First-principles data

compound; symmetry; theory; remark; result; experiment
NaCa6GdF16; P-6m2; r²SCAN; the magnetic order is undecided; maximum local magnetic moment 6.75 μB; -
Fe8Co8Ga5Te4; P4/mmm; r²SCAN; the magnetic order is undecided; "maximum local magnetic moment 2.96 μB; volume magnetization μ0M 0.00 T; absolute spin polarisation at the Fermi level 0.00 %; FM stabilisation energy against the most favourable competing order -2 meV per magnetic atom"; -
Nd2Ir2O7; Imm2; r²SCAN; 4f moments left out; "maximum local magnetic moment 0.34 μB; volume magnetization μ0M 0.00 T; absolute spin polarisation at the Fermi level 0.00 %"; Nd2Ir2O7 (pyrochlore, Fd-3m): ordered moment 2.4 μB (powder, for Nd, neutron scattering)
VFe7RuPd; P4mm; r²SCAN; the magnetic order is undecided; "maximum local magnetic moment 3.15 μB; volume magnetization μ0M 0.00 T; absolute spin polarisation at the Fermi level 0.00 %; FM stabilisation energy against the most favourable competing order 0.0 meV per magnetic atom"; -
CaNi48Rh15; P-6m2; r²SCAN; -; "maximum local magnetic moment 0.96 μB; volume magnetization μ0M 0.82 T; absolute spin polarisation at the Fermi level 80 %; FM stabilisation energy against the most favourable competing order 31 meV per magnetic atom"; -
Be11NiSe12; Fdd2; HSEsol; -; "maximum local magnetic moment 1.41 μB; volume magnetization μ0M 0.00 T"; -
Ca3Al; Pm-3m; r²SCAN; -; "maximum local magnetic moment 0.27 μB; volume magnetization μ0M 0.07 T; absolute spin polarisation at the Fermi level 41 %; FM stabilisation energy against the most favourable competing order 18.1 meV per magnetic atom"; -
Mn3FeRh4PdHg3; Pmm2; r²SCAN; the magnetic order is undecided; "maximum local magnetic moment 3.94 μB; volume magnetization μ0M 1.05 T; absolute spin polarisation at the Fermi level 37 %; FM stabilisation energy against the most favourable competing order 1 meV per magnetic atom"; -
Sr4TcO6; R-3c; r²SCAN; -; "maximum local magnetic moment 1.68 μB; volume magnetization μ0M 0.00 T; FM stabilisation energy against the most favourable competing order -15 meV per magnetic atom"; -
Ti2VSi2; P4/mbm; r²SCAN; the magnetic order is undecided; "maximum local magnetic moment 0.59 μB; volume magnetization μ0M 0.00 T; absolute spin polarisation at the Fermi level 0.00 %; FM stabilisation energy against the most favourable competing order -3 meV per magnetic atom"; -
Co17Ni12; I-43m; r²SCAN; -; "maximum local magnetic moment 2.04 μB; volume magnetization μ0M 1.48 T; absolute spin polarisation at the Fermi level 72 %; FM stabilisation energy against the most favourable competing order 32 meV per magnetic atom"; -
Mg4Fe8(PO4)(SO4)7F8; P1; r2SCAN+U; the magnetic order is undecided; "maximum local magnetic moment 3.97 μB; volume magnetization μ0M 0.02 T; FM stabilisation energy against the most favourable competing order -10 meV per magnetic atom"; -
KMoO3; Pm-3m; r²SCAN; the magnetic order is undecided; "maximum local magnetic moment 0.08 μB; volume magnetization μ0M 0.03 T; absolute spin polarisation at the Fermi level 4 %; FM stabilisation energy against the most favourable competing order 0.4 meV per magnetic atom"; -
V2SiO4; Pnma; r2SCAN+U; the magnetic order is undecided; "maximum local magnetic moment 2.27 μB; volume magnetization μ0M 0.00 T; FM stabilisation energy against the most favourable competing order -67 meV per magnetic atom"; -
Ho3Pt; Pnma; r²SCAN; "4f moments left out; the magnetic order is undecided"; "maximum local magnetic moment 0.04 μB; volume magnetization μ0M 0.05 T; absolute spin polarisation at the Fermi level 16 %; FM stabilisation energy against the most favourable competing order 3 meV per magnetic atom"; -
Na3Mo4O12; R-3; r2SCAN+U; the magnetic order is undecided; "maximum local magnetic moment 1.66 μB; volume magnetization μ0M 0.13 T; FM stabilisation energy against the most favourable competing order 0.0 meV per magnetic atom"; -
CuFeGe2O6; C2/c; r2SCAN+U; -; "maximum local magnetic moment 3.57 μB; volume magnetization μ0M 0.00 T; FM stabilisation energy against the most favourable competing order -4 meV per magnetic atom"; -
ThWCoSi2; Cccm; r²SCAN; the magnetic order is undecided; "maximum local magnetic moment 0.99 μB; volume magnetization μ0M 0.12 T; absolute spin polarisation at the Fermi level 24 %; FM stabilisation energy against the most favourable competing order 3 meV per magnetic atom"; -
CsLi3Ba4As3; P-6m2; r2SCAN+rVV10; -; "maximum local magnetic moment 0.15 μB; volume magnetization μ0M 0.03 T; absolute spin polarisation at the Fermi level 16 %"; -
MnFe4Ga; P-1; r²SCAN; -; "maximum local magnetic moment 3.44 μB; volume magnetization μ0M 2.16 T; absolute spin polarisation at the Fermi level 41 %; FM stabilisation energy against the most favourable competing order 58 meV per magnetic atom"; -
Ti3MnSb2; P4/nmm; r²SCAN; -; "maximum local magnetic moment 4.02 μB; volume magnetization μ0M 0.00 T; absolute spin polarisation at the Fermi level 0.00 %; FM stabilisation energy against the most favourable competing order -34 meV per magnetic atom"; -
Fe3Ga2Al; Imma; r²SCAN; -; "maximum local magnetic moment 2.54 μB; volume magnetization μ0M 0.00 T; absolute spin polarisation at the Fermi level 0.00 %; FM stabilisation energy against the most favourable competing order -8 meV per magnetic atom"; -
CoFe4Te4; I4; r²SCAN; the magnetic order is undecided; "maximum local magnetic moment 3.01 μB; volume magnetization μ0M 0.00 T; absolute spin polarisation at the Fermi level 0.00 %"; -
Co2Zn3; P4_132; r²SCAN; -; "maximum local magnetic moment 1.68 μB; volume magnetization μ0M 0.59 T; absolute spin polarisation at the Fermi level 30 %; FM stabilisation energy against the most favourable competing order 70 meV per magnetic atom"; -
Cr3C6Sb2Te2; P-3m1; r²SCAN; the magnetic order is undecided; "maximum local magnetic moment 3.37 μB; volume magnetization μ0M 0.14 T; absolute spin polarisation at the Fermi level 15 %; FM stabilisation energy against the most favourable competing order -162 meV per magnetic atom"; -
NbC; P-6m2; r²SCAN; -; "maximum local magnetic moment 0.28 μB; volume magnetization μ0M 0.29 T; absolute spin polarisation at the Fermi level 14 %"; -
ScNi2Pt9CuZn3; Pmmm; r²SCAN; the magnetic order is undecided; "maximum local magnetic moment 1.03 μB; volume magnetization μ0M 0.00 T; absolute spin polarisation at the Fermi level 0.00 %; FM stabilisation energy against the most favourable competing order -2 meV per magnetic atom"; -
Mg13Co3O16; Pm-3m; HSE06; -; "maximum local magnetic moment 2.61 μB; volume magnetization μ0M 0.00 T; FM stabilisation energy against the most favourable competing order -32 meV per magnetic atom"; -
NpB2C; R-3m; r²SCAN; -; "maximum local magnetic moment 3.07 μB; volume magnetization μ0M 0.00 T; absolute spin polarisation at the Fermi level 0.00 %; FM stabilisation energy against the most favourable competing order -44 meV per magnetic atom"; ordered moment 1.05 μB (for Np, 4 K, 237Np Mössbauer spectroscopy)
Mn2Co2CuSb2; P-4m2; r²SCAN; the magnetic order is undecided; "maximum local magnetic moment 3.86 μB; volume magnetization μ0M 0.00 T; absolute spin polarisation at the Fermi level 0.00 %; FM stabilisation energy against the most favourable competing order -1 meV per magnetic atom"; -
KNa7GdGa5Ge6O24(BH4)2; P1; r²SCAN; the magnetic order is undecided; "maximum local magnetic moment 6.79 μB; volume magnetization μ0M 0.10 T; FM stabilisation energy against the most favourable competing order 0.0 meV per magnetic atom"; -
Fe8Sb2O15; R32; r2SCAN+U; -; "maximum local magnetic moment 3.96 μB; volume magnetization μ0M 0.00 T; FM stabilisation energy against the most favourable competing order -188 meV per magnetic atom"; -